Calculated properties

Formula & Symmetry & System & experiment & Theory & Result \\
\hline
Sn3SeS2 & Pnma & temperature: 900, bands: hse06, carriers: electrons, doping: 19 & - & AMSET without the carriers' screening of phonons (r2SCAN's bands fitted to HSE06's, with spin-orbit coupling) & S (AMSET, n$_{e}$ = 10¹⁹ cm⁻³, T = 900 K) -354 μV K⁻¹; AMSET power factor at 900 K and optimal electron doping 24.9 μW/(cm K²); maximum n-type power factor along the best axis at 900 K (AMSET) 51.3 μW/(cm K²); n-type power factor anisotropy at 900 K (AMSET, best-axis peak over worst-axis value at the same doping) 4.2; zT_max (n-type, 900 K, assumed κ$_{lat}$) 0.90 \\
hexagonal SnPo & P6$_{3}$/mmc & - & - & r2SCAN+rVV10 & net magnetization 0.00 μB/atom \\
orthorhombic AgNi$_{4}$F$_{12}$ & Pnnn & - & - & r²SCAN & enthalpy of formation -1.92 eV atom⁻¹ \\
tetragonal Zr$_{4}$CoNi & I422 & - & - & PBEsol & enthalpy of formation -0.32 eV atom⁻¹ \\
cubic LiSn$_{2}$S$_{4}$ & Fd-3m & element: Sn & - & r2SCAN, with a core hole & site-averaged tin 3d5/2 XPS binding energy calculated with a core hole 485.62 eV; largest Sn 3d5/2 core-level shift between any two sites 0.00 eV \\
trigonal Hg$_{3}$O & P3$_{1}$21 & - & - & HSE06 & theoretical band gap E$_{g}$ 0.59 eV \\
ScZr4N5 & I4/m & - & - & r²SCAN & enthalpy of formation -2.01 eV atom⁻¹ \\
hexagonal gallium telluride & P6$_{3}$/mmc & temperature: 300, grain: 50 & GaTe (C2/m): thermal conductivity 8 W/(m K) (single crystal, 300 K, laser flash) & Boltzmann equation in PET-MAD, on a structure that the potential relaxed and DFT didn't & isotropic average of the lattice thermal conductivity κ$_{l}$ at 300 K from MLP-based BTE calculations 16.08 W/mK; κ$_{ph}$ at 300 K along the most thermally conductive direction, from the BTE using a machine learning potential (MLP) 23.34 W/mK; lattice contribution to the thermal conductivity at 300 K, minimized over direction (Boltzmann equation, ML interatomic potential) 1.57 W/mK; ratio of largest to smallest principal lattice thermal conductivity at 300 K from the phonon Boltzmann equation with a machine-learnt potential 14.85; average lattice thermal conductivity without isotope scattering at 300 K from the Boltzmann transport equation with a machine-learned interatomic potential 16.83 W/mK; average phonon broadening relative to mode frequency at 300 K from the BTE with a machine-learning force field 0.63 % \\
trigonal LaAl$_{2}$Si$_{2}$ & P-3m1 & - & - & PBEsol & theoretical band gap E$_{g}$ 0.00 eV \\
hexagonal Nb$_{3}$MoB$_{8}$ & P6/mmm & - & - & r²SCAN & elastic shear modulus 188 GPa; elastic modulus (E) 467 GPa \\
cubic MnNi$_{4}$Al$_{3}$ & Im-3m & - & - & r2SCAN, with independent particles & extinction coefficient k of the film at 193 nm 1.95; film refractive index at 193 nm 1.79; thickness giving an optical density (OD) of 3 at a wavelength of 193 nm 55 nm \\
cubic K$_{4}$Ga$_{4}$Sn$_{12}$Ge$_{7}$ & P-43n & - & - & r²SCAN & density 5.05 g cm⁻³; E$_{hull}$ (compound itself excluded from the hull) -11 meV atom⁻¹; cohesive energy 3.18 eV atom⁻¹ \\